Simulation summary

Formula & Space group & System & Theory & Remark & Result & experiment \\
\hline
cubic titanium diselenide (TiSe2) & Pa-3 & - & GFN1-xTB (tight binding) & - & Debye temperature from elastic wave velocities 318.4 K & TiSe2 (hexagonal layered, charge density wave state, P-3m1): Debye temperature = 251 K (powder, calorimetric, heat capacity) \\
Ta3TiW2Pt2 & I4mm & - & DFT (r2SCAN) & - & V/N 16.5 Å^3/atom & - \\
cubic ordered NbW0.5Mo0.5 & Fm-3m & - & DFT (r2SCAN) & without LO-TO splitting & highest Γ-point phonon frequency 248 cm^-1 & - \\
monoclinic ordered GaSe0.5S0.5 & P2/m & +0.5% uniaxial strain along [010] & DFT (PBEsol) & - & unit cell dimension a 4.509 Å; cell parameter along the b axis 3.776 Å; c-axis length 9.915 Å; mass density 4.929 g/cm^3; ⟨d_NN⟩ 2.394 Å; shortest center-to-vertex distance in the Ga coordination polyhedron 2.367 Å & - \\
monoclinic CI3F3Ge & C2/m & - & HSEsol & - & calculated E_g (direct) 2.764 eV & - \\
PdCo3SiGe3 & Cm & -1.6% biaxial strain in the (100) plane & DFT (r2SCAN) & - & unit cell dimension a 11.84 Å; cell parameter along the b axis 3.532 Å; c-axis length 5.344 Å; mass density 8.268 g/cm^3; ⟨d_NN⟩ 2.309 Å; shortest center-to-vertex distance in the Co coordination polyhedron 2.211 Å & - \\
orthorhombic Nb5Ir7 & Pmm2 & +2.4% uniaxial strain along [010], other dimensions held & DFT (PBEsol) & - & density of states within about 0.4 eV of the Fermi energy 0.829 states/eV per atom; strain energy 12.63 meV/atom; tension-positive uniaxial stress 11.02 GPa & - \\
BeMnTe2 & I-42d & on the lattice of BeZnTe2 & DFT (r2SCAN) & - & magnetization M 1.25 μB per atom & - \\
trigonal ordered Mg0.25Cd0.25Hg0.5Se & P3m1 & -2% biaxial strain in the (0001) plane & SOGGA & - & calculated band gap E_g 0.00 eV & - \\
HgCdSTe & R3m & - & optB88-vdW & - & calculated band gap E_g 0.00 eV & - \\
orthorhombic MoW2Ge & Ama2 & - & DFT-LDA & - & density of states within about 0.2 eV of the Fermi energy 0.486 states/eV per atom & - \\
monoclinic Zr2Ta2NbFe & C2/m & - & RPA@r²SCAN & - & ΔH_f -0.08 eV per atom & - \\
orthorhombic ordered Cr2FeAl0.5Ga0.5 & Pmmn & -1% biaxial strain in the (010) plane & DFT (r2SCAN) & - & unit cell dimension a 2.828 Å; cell parameter along the b axis 3.917 Å; c-axis length 16.18 Å; mass density 7.711 g/cm^3; ⟨d_NN⟩ 2.412 Å; shortest center-to-vertex distance in the Ga coordination polyhedron 2.416 Å & - \\
orthorhombic LiSnNO & Pmmn & - & PET-OMAD-S (machine-learned potential) & without LO-TO splitting & highest Γ-point phonon frequency 685 cm^-1 & - \\
cubic WRhCoCu & F-43m & - & r²SCAN-L & - & ΔH_f 0.08 eV per atom & - \\
trigonal Y3PSb2 & P-3m1 & +1.5% biaxial strain in the (0001) plane, other dimensions held & DFT (r2SCAN) & - & density of states within about 0.2 eV of the Fermi energy 0.121 states/eV per atom; strain energy 6.074 meV/atom; mean in-plane stress (negative in compression) 2.272 GPa & - \\
monoclinic ordered Cd0.8Zn0.2S0.6Te0.4 & Cm & - & MACE-MPA-0 (machine-learned potential) & - & incompressibility 45 GPa & - \\
AgZn5 & P-62m & - & SOGGA & - & V/N 14.1 Å^3/atom & - \\
monoclinic copper molybdate (CuMoO4) & C2/c & - & r²SCAN+rVV10 & - & average of the 4 shortest interatomic distances from the Cu site 1.926 Å & - \\
triclinic C14H12N2O4 & P-1 & - & r²SCAN+D3(BJ) & doubtful & m_h* (harmonic average over directions) 3.789 m_e & - \\
monoclinic ZrPd2CoSi4 & Pm & - & DFT (PBEsol) & - & V/N 14.5 Å^3/atom & - \\
Zr3CrAl2C2 & P3m1 & - & DFT (PBEsol) & - & V/N 15.4 Å^3/atom & - \\
triclinic C6H16Al2Cl4N2 & P-1 & - & r²SCAN+D3(BJ) & - & calculated band gap E_g 6.12 eV & - \\
orthorhombic ordered V2NbMo0.5W0.5Se8 & Amm2 & - & optB88-vdW & - & magnetization M 0.16 μB per atom & - \\
monoclinic Al2TeS4 & C2/m & - & DFT-LDA & - & m_h* (harmonic average over directions) 0.992 m_e & - \\
rhombohedral YPd4Cu2Si & R-3m & -0.75% biaxial strain in the (0001) plane & r²SCAN+D3(BJ)-ATM+SOC & - & density of states within about 0.2 eV of the Fermi energy 0.435 states/eV per atom; strain energy 1.211 meV/atom; mean in-plane stress (negative in compression) -1.737 GPa & - \\
B27-titanium monoboride & - & +1.2% biaxial strain in the (010) plane & rVV10 & - & density of states within about 0.2 eV of the Fermi energy 0.528 states/eV per atom; strain energy 4.671 meV/atom; mean in-plane stress (negative in compression) 5.699 GPa & - \\
tetragonal MnCoSi & I4mm & - & PBEsol+DMFT & - & maximum dynamically screened moment of a d shell in the paramagnetic state 1.820 μB; largest instantaneous d-shell magnetic moment 2.535 μB & - \\
monoclinic PbHg2SeTe2 & Cm & - & GLLB-SC & - & electron effective mass 0.20 m_e & - \\
orthorhombic Nb5Ag & Cmmm & +1.6% uniaxial strain along [001] & SevenNet-l3i5 (machine-learned potential) & - & V/N 18.2 Å^3/atom & - \\
hcp Ta & P63/mmc & - & hybrid DFT (HSE06) & - & V/N 18.4 Å^3/atom & Ta (P-421m): volume = 18.44 Å³/atom (295 K, diffraction) \\
rhombohedral Al3B4N6As & R3m & - & DFT (r2SCAN) & - & density of states within about 0.4 eV of the Fermi energy 0.052 states/eV per atom & - \\